compound  symmetry  system  theory  remark  result  expt.
CoAgIr (100) surface  No. 44  6.7 Å thick film  PBE  doubtful  electron spin polarization in an energy window around E_F -52.33 %  -
ordered In₀.₂Ga₀.₆Al₀.₂P (112̄0) surface  No. 160  7.8 Å thick film  r2SCAN  -  ionization potential 5.68 eV  -
ordered GaP₀.₅Sb₀.₅ (112̄0) surface  No. 156  6.1 Å thick film  SevenNet-0 (machine-learned potential)  -  γ_surf 0.38 J m⁻²  -
PtPdGeSi  No. 6  -  PBE  doubtful: it includes the strain energy of another functional's geometry  enthalpy of formation -0.53 eV per atom  -
MgCd3Zn2S6  P3m1  Al substituting for Zn (site 2 of 2), 1 in 6  PBE  doubtful: the moment doesn't fit the electron count, so bands are partly filled on this k-mesh  total magnetic moment per cell 0.551 Bohr magnetons; maximum local spin moment 0.032 Bohr magnetons  -
Ru₃Ag (110) surface  No. 123  7.6 Å thick film  PBEsol  doubtful  density of states N(E) averaged over approximately E_F ± 0.2 eV 1.066 states/eV per atom  -
ordered Mg₀.₅Zn₀.₅Se  No. 166  neutral selenium self-interstitial (Seᵢ), 28-atom simulation cell, with respect to the elemental phases  r2SCAN  -  E_form 1.83 eV  -
YInScAlO₆  No. 146  -  HSE06+D3(BJ)  -  calculated VBM–CBM gap 5.08 eV  -
ordered Cd₀.₅Zn₀.₅S  No. 156  neutral lithium in an interstitial position (Liᵢ), 36 atoms per supercell  r2SCAN  -  calculated widest gap in the density of states around E_F 1.868 eV; calculated HOMO-LUMO gap 0.000 eV  -
ordered MoTe₁.₅S₀.₅  No. 8  two-dimensional (2D) nanosheet, 1 monolayer  LDA  doubtful  conduction band minimum below the vacuum level 3.83 eV  -
MgGa₂GeN₄  No. 82  neutral germanium-site vacancy (V_Ge), 40 atoms per supercell  PBEsol  -  total magnetic moment per cell 4 Bohr magnetons; maximum local spin moment 0.559 Bohr magnetons  -
ordered Si₀.₇₅Ge₀.₂₅  No. 115  -  HSE06  -  calculated VBM–CBM gap 0.93 eV  -
ordered Bi₂S₁.₅Te₁.₅  No. 8  -  PBE+D3(BJ)  -  enthalpy of formation -0.33 eV per atom  -
Mo  -  -  r2SCAN  -  mean atomic volume 15.6 A^3/atom  volume 15.57 Å³/atom (diffraction)
1T-SnSe2  P-3m1  sheet, 1 layer  RPBE  -  calculated VBM–CBM gap 0.84 eV  bulk SnSe2 (CdI2 type, P-3m1): band gap 0.97 eV (single crystal, 300 K, indirect, forbidden transitions, optical absorption edge)
orthorhombic NaBF₄ (001) surface  -  10.4 Å thick film  PBEsol  -  conduction band minimum below the vacuum level 1.36 eV  -